First-principles data

Calculations on a strontium substitutional on calcium (next to 7 Se) in CaAsSe₃ in P1 (25% Sr-doped) with DFT-PBEsol (remark: doubtful: it relaxed to a cell whose proportions differ from the given one's by over 8%) yield a calculated max. energy gap near EF of 0.951 eV and a calculated HOMO-LUMO energy gap ΔEHL of 0.951 eV.

Calculations on NiRh₇Pd₂ in C2 with HSEsol (remark: doubtful) yield a cell volume per atom of 14 Å³/atom.

Calculations on a gallium substitutional on tin (next to 2 Ag and 5 Au) in Au₇AgIn₆Sn₂ in Pmm2 (1/4 substitution) with hybrid DFT (HSE06) yield a N(E) within ~0.4 eV of EF of 0.286 states/eV per atom.

With HSEsol+SOC, we obtain for bismuth antimonate (BiSbO₄) in I4₁/a a CBM effective mass of 0.66 m0.

With mBEEF, we obtain for Ti₃Pd₃SiGe₂ in P-62m a N(E) within ~0.4 eV of EF of 0.567 states/eV per atom and a formation energy referenced to the P-62m phases of TiPdGe and TiPdSi of -8.59 meV atom⁻¹.

With hybrid DFT (HSE06), we obtain for ScCo₂NiC in P4/mmm a N(E) within ~0.4 eV of EF of 0.295 states/eV per atom.

Calculations on Ba6IrPt in R-3 with PET-OMat-S (machine-learned potential) yield a GH of 9.04 GPa, a Young's modulus (Voigt–Reuss–Hill average) of 23.21 GPa, an elastic stiffness constant C11 of 29.78 GPa, an elastic stiffness constant C12 of 11.95 GPa, an elastic stiffness constant C13 of 11.38 GPa and an elastic stiffness constant C33 of 32.22 GPa.

With hybrid DFT (HSE06), we obtain for BaSrPd₂P₂ in P-3m1 a N(E) within ~0.4 eV of EF of 0.300 states/eV per atom.

With DFT (r2SCAN), we obtain for Cd₃PbSnSe₂Te₃ in C2 (remark: doubtful: the cell and its end members may not have kept one structure) a formation energy referenced to the Imm2 phases of Pb₄SnSe₂Te₃ and Cd₄SnSe₂Te₃ of 10.97 meV atom⁻¹.

Calculations on Co₃Si in Pmmn with r2SCAN+rVV10 yield a cell volume per atom of 10 Å³/atom.

Calculations on the (010) surface of Nb5TiC6 in C2/m (9.4 Å film) with BEEF-vdW (remark: doubtful: it includes the strain energy of another functional's geometry) yield a γ_surf of 3.2 J m⁻².

With r2SCAN+D3(BJ)+SOC, we obtain for the (10-10) Rh₂Au₃Zn₄ surface in P-3m1 (d_slab = 3.7 Å) a work function φ of 4.7 eV.

With DFT (r2SCAN), we obtain for a niobium substitutional on silicon in C40 chromium disilicide in P6₂22 (1/18 substitution) a ΔE_sub of 2.3 eV.

Calculations on F substituting for B in HfCo2B2 in I4/mmm (1 in 10) with DFT (r2SCAN) yield a N(E) within ~0.4 eV of EF of 0.529 states/eV per atom.

With HSE06+D3, we obtain for a freestanding sheet of YSiTe₃ in P-31m (2-layer slab) a CBM effective mass of 0.33 m0.

Calculations on a sodium substitutional on aluminum in purple plague (AuAl₂) in Fm-3m (1/32 substitution) with hybrid DFT (HSE06) (remark: doubtful) yield a N(E) within ~0.4 eV of EF of 0.309 states/eV per atom.

With DFT (r2SCAN), we obtain for a neutral antimony monovacancy in Ga₅As₃Sb₂ in I-4m2 (simulation box of 30 atoms) an average outward movement of the atoms coordinating the defect site of -0.263 Å and a greatest distance moved by any host atom of 0.633 Å.

Calculations on a neutral Sc vacancy (8-fold site) in Sc4NiCu3 in P4/mmm (32-atom cell) with DFT (r2SCAN) yield a N(E) within ~0.4 eV of EF of 0.709 states/eV per atom.

Calculations on neutral aluminum on the niobium site (site 2 of 5) in Nb₁₂Al₃Sn in Pmmm (simulation box of 32 atoms) with DFT (r2SCAN) yield a greatest distance moved by any host atom of 0.094 Å.

With DFT (r2SCAN), we obtain for the (110) surface plane of aluminum antimonide (AlSb) in P4₂/mnm (d_slab = 13.3 Å) a γ_surf of 0.7 J m⁻².

In experiments on undoped ZnSnO3 (R-3), the optical gap is 3.7 eV (at an unstated temperature, by optical absorption). With hybrid DFT (HSE06), we obtain for Mg substituting for Sn in ilmenite-type ZnSnO3 in R-3 (1 in 8) a calculated max. energy gap near EF of 2.679 eV, a calculated HOMO-LUMO energy gap ΔEHL of 0.283 eV, a net μ_spin per cell of 2 μ_B and a largest single-site spin moment (m_max) of 0.305 μ_B.

With DFT-PBEsol, we obtain for Ba2SnBi2 in P4/mbm (remark: without LO-TO splitting) a highest Γ-point phonon frequency of 115 cm^-1.

Calculations on CaB₂C₂ in I4/mcm with evGW0@r2SCAN yield a calculated band-gap energy of 1.2 eV.

Calculations on neutral indium on the scandium site in ScRhIn₅ in P4/mmm (simulation box of 28 atoms) with DFT-PBEsol yield a N(E) within ~0.4 eV of EF of 0.385 states/eV per atom.

In experiments on WS2 (P63/mmc), the band gap is 1.4 eV (bulk, indirect). Calculations on 2H-WS2 in P63/mmc with rVV10 yield a calculated band-gap energy of 0.9 eV.

Calculations on a ruthenium substitutional on aluminum in 211 MAX phase Ti₂AlC (1/8 substitution) with DFT-PBEsol yield a ΔE_sub of 1.6 eV.

Calculations on a neutral La vacancy (14-fold site) in La9In3C2 in P-3m1 (28-atom cell, from the pure elements) with DFT (r2SCAN) yield a defect formation enthalpy ΔHf of 2.1 eV.

With DFT-PBEsol, we obtain for SrRuOsO6 in P312 (remark: doubtful) a formation energy from the elements of -1.6 eV per atom.

With HISS, we obtain for the (001) Co₂Pt₂Cu₃ surface in C2/m (d_slab = 11.9 Å) (remark: doubtful: it includes the strain energy of another functional's geometry) a γ_surf of 1.6 J m⁻².

With hybrid DFT (HSE06), we obtain for a vanadium substitutional on molybdenum in wolframite-type magnesium molybdate (1/4 substitution) (remark: doubtful: it includes the strain energy of another functional's geometry) a ΔE_sub of 1.5 eV.

Calculations on neutral bismuth on the antimony site in K₄Ag₂SbBi in Amm2 (simulation box of 32 atoms) with hybrid DFT (HSE06) yield a calculated max. energy gap near EF of 1.502 eV and a calculated HOMO-LUMO energy gap ΔEHL of 1.502 eV.

With r2SCAN+rVV10, we obtain for Tl4ZrSe4 in C2/m an a-axis lattice constant of 14.22 Å, a lattice parameter b of 4.016 Å, a c lattice constant of 10.70 Å, a density of 7.893 g/cm³, an average distance from each atom to its closest neighbor of 2.827 Å and a β (conventional cell) of 122.5 °.